Calculated properties

At the AM05 level, Pb2HgSnSe4 (space group R-3m) (remark: doubtful: the gap is so narrow that the bands may be inverted) shows a hole effective mass (harmonic mean over directions) of 0.290 m₀.
At the SOGGA11 level, ScInN2 (space group P4/nmm) shows a lowest optical phonon frequency at Γ (imaginary shown as negative) of 121.9 cm⁻¹.
According to GGA-PBEsol, lanthanum niobate (LaNbO4) (space group I4_1/a, No. 88) (under uniaxial strain of +3% in the [001] direction) has a calculated minimum direct band gap of 4.297 eV. When unstrained LaNbO4 (monoclinic fergusonite, C2/c) is measured, the band gap is 4.35 eV (powder, UV-vis diffuse reflectance).
According to LDA, RbYIn2Br6 (space group R3) (on the lattice of RbYIn2Cl6) has a calculated band gap of 2.40 eV.